When a neutral Rb vacancy (site 2 of 2) in Rb2Sn2O3 in R-3m (28-atom cell) is calculated with HSE06, the calculated widest gap near the Fermi level is 1.752 eV, the calculated gap between filled and empty levels is 0.000 eV, the net spin moment of the cell is 1 μB and the largest spin moment on one atom is 0.063 μB.

When MgZn2O3 (alloy, P63mc) is measured, the band gap is 3.99 eV (film, optical transmission). When a neutral Zn-site vacancy (site 2 of 2) in MgZn₂O₃ in P3m1 (+0.75% biaxial strain in the (0001) plane (cubic {111}), 24-atom supercell) is calculated with PBE, the calculated widest gap near the Fermi level is 1.432 eV and the calculated gap between filled and empty levels is 0.000 eV.

We ran PBE on a Sn-on-As substitution in Al₆AsP₂Sb₃ in Cm (sublattice concentration 1/4) and found that its calculated widest gap near the Fermi level is 0.454 eV and its calculated gap between filled and empty levels is 0.000 eV.

When a neutral S interstitial in Zn4Se2STe in Pm (32-atom cell) is calculated with HSE06, the calculated widest gap near the Fermi level is 2.202 eV and the calculated gap between filled and empty levels is 2.202 eV.

We ran PBE+D3(BJ) on MgSn₂O₃ in P2₁/m and found that its calculated widest gap near the Fermi level is 0.881 eV and its calculated gap between filled and empty levels is 0.881 eV.

When ordered SnS₁.₅Se₀.₅ in Imm2 is calculated with PBE, the calculated widest gap near the Fermi level is 0.727 eV and the calculated gap between filled and empty levels is 0.727 eV.

When GaP0.75As0.25 (alloy, F-43m) is measured, the band gap is 2.12 eV (300 K, indirect, single-crystal epitaxial film, optical measurement). When neutral antisite Ga on the P sublattice (site 1 of 2) in ordered GaP₀.₇₅As₀.₂₅ in Amm2 (supercell size: 32 atoms) is calculated with r²SCAN+D3(BJ) (remark: doubtful: the moment doesn't fit the electron count, so bands are partly filled on this k-mesh), the calculated widest gap near the Fermi level is 0.683 eV and the calculated gap between filled and empty levels is 0.000 eV.

When neutral antisite Mo on the W sublattice (site 3 of 3) in ordered W₀.₇₅Mo₀.₂₅S₀.₅Se₁.₅ in P3m1 (supercell size: 36 atoms) is calculated with GFN1-xTB (tight binding), the calculated widest gap near the Fermi level is 0.728 eV and the calculated gap between filled and empty levels is 0.728 eV.

When a neutral O interstitial in Hg₂ZnTe₃ in C2 (supercell size: 24 atoms) is calculated with r²SCANh, the calculated widest gap near the Fermi level is 1.277 eV and the calculated gap between filled and empty levels is 1.277 eV.

Measurements on CdS (P63mc) find a band gap of 2.42 eV (hexagonal). When greenockite (cadmium sulphide) is calculated with LDA, the calculated widest gap near the Fermi level is 1.081 eV and the calculated gap between filled and empty levels is 1.081 eV.

When a neutral H-site vacancy (site 2 of 2) in Mg₃CdH₅F₃ in Amm2 (supercell size: 24 atoms) is calculated with PBE0 (remark: doubtful), the calculated widest gap near the Fermi level is 1.835 eV.

We ran rev-vdW-DF2 on the neutral S self-interstitial in PtPdSe₃S in P2₁ (supercell size: 24 atoms) and found that its calculated widest gap near the Fermi level is 0.390 eV and its calculated gap between filled and empty levels is 0.390 eV.